DFT results

| crystal | space group | system | observed | theory | remark | mean atomic volume [Å³/atom] |
|---|---|---|---|---|---|---|
| monoclinic In<sub>3</sub>AlP<sub>2</sub>As<sub>2</sub> | C2 | - | - | r²SCAN | - | 26 |
| CoSnF6 | R-3 | - | volume 13.65 Å³/atom (diffraction) | r²SCAN | - | 13 |
| trigonal cesium hexachlorozirconate | P-3m1 | - | Cs2ZrCl6 (Fm-3m): volume 31.50 Å³/atom (diffraction) | HSE12+SOC | - | 33 |
| tetragonal VCuAu<sub>2</sub> | I-4m2 | - | - | MACE-MPA-0 (machine-learned potential) | not the ground state | 16 |
| hexagonal Ti<sub>6</sub>AlSiC<sub>4</sub> | P-6m2 | - | - | HSE06 | - | 12 |
| VS | Pnma | +0.5% biaxial strain in the (001) plane | unstrained VS (Pnma): volume 14.11 Å³/atom (diffraction) | r²SCAN | - | 14 |
| hexagonal CaAu<sub>2</sub>Al | P6<sub>3</sub>/mmc | - | - | HISS+SOC | - | 21 |
| 8H-SiC | P63mc | +3% uniaxial strain along [0001] | unstrained SiC (8-layer polytype, P63mc): volume 10.34 Å³/atom (diffraction) | Vashishta (force field) | - | 10 |
| triclinic NaCuHgSnSSe<sub>3</sub> | P1 | - | - | HSE06 | - | 27 |
| rhombohedral WSTe | R3m | under biaxial strain of -0.5% in the (0001) plane | - | rev-vdW-DF2 | - | 21 |
| monoclinic W<sub>6</sub>AlGa<sub>2</sub>C<sub>3</sub> | Cm | - | - | PBEsol | - | 13 |
| BaPdAs2 | Cmcm | - | - | HSE06 | - | 23 |
| tetragonal BaNbNO<sub>2</sub> | P4mm | - | - | SCAN+rVV10 | - | 14 |
| tetragonal K<sub>3</sub>Au<sub>2</sub>Br | P4/mmm | - | - | PBEsol | - | 30 |
| C14 Laves phase Na<sub>2</sub>K | - | - | volume 49.76 Å³/atom (diffraction) | rev-vdW-DF2 | - | 48 |
| hcp Au | P63/mmc | +0.5% uniaxial strain along [11-20] | unstrained Au (P63/mmc): volume 17.77 Å³/atom (diffraction) | PBEsol | - | 17 |
| CaPtH₄ | Immm | - | - | PET-OMAD-S (machine-learned potential) | doubtful: it relaxed to a cell whose proportions differ from the given one's by over 8% | 10 |
| triclinic CuAgCdSnSSe<sub>3</sub> | P1 | - | - | HSE06 | - | 26 |
| monoclinic WMo<sub>2</sub>STe<sub>5</sub> | Cm | - | - | optB86b-vdW | - | 24 |
| Mn2SnS4 | Cmmm | - | - | LDA | - | 18 |
| rhombohedral K<sub>2</sub>ZnGeCl<sub>6</sub> | R3 | under biaxial strain of -1.5% in the (10-10) plane | - | PET-OMAD-S (machine-learned potential) | - | 30 |
| Hf2PtSe3Te3 | Cm | -3% uniaxial strain along [010] | - | r2SCAN+D3(BJ) | - | 26 |
| Cu3AuAg | C2/c | - | - | EAM (force field) | - | 14 |
| tetragonal Ba<sub>2</sub>ScO<sub>3</sub>F | P4/nmm | uniaxial [001] strain of -0.8% | - | r²SCAN | - | 17 |
| Na₂TlPSe₄ | I4̄2m | - | - | r²SCAN | - | 28 |
| tetragonal Mg<sub>2</sub>Y<sub>3</sub>Sc | P4/mmm | uniaxial [100] strain of +3% | - | LDA | - | 26 |
| rhombohedral CuScAl<sub>4</sub>O<sub>8</sub> | R3m | - | - | LDA | - | 9 |
| La2PtAg3 | Pmm2 | - | - | PET-OMat-S (machine-learned potential) | - | 25 |
| cubic VTaNbIr | F-43m | - | - | HSE06 | - | 15 |
| tetragonal barium indate | P4/mmm | - | Ba2In2O5 (Ima2): volume 16.97 Å³/atom (diffraction) | PBEsol | - | 16 |
| 4H-elemental silver | P6<sub>3</sub>/mmc | uniaxial [11-20] strain of +1.2% | unstrained Ag (P63/mmc): volume 18.04 Å³/atom (diffraction) | TM | - | 17 |
| AgZnInS3 | Cm | - | - | vdW-DF3-opt1 | - | 22 |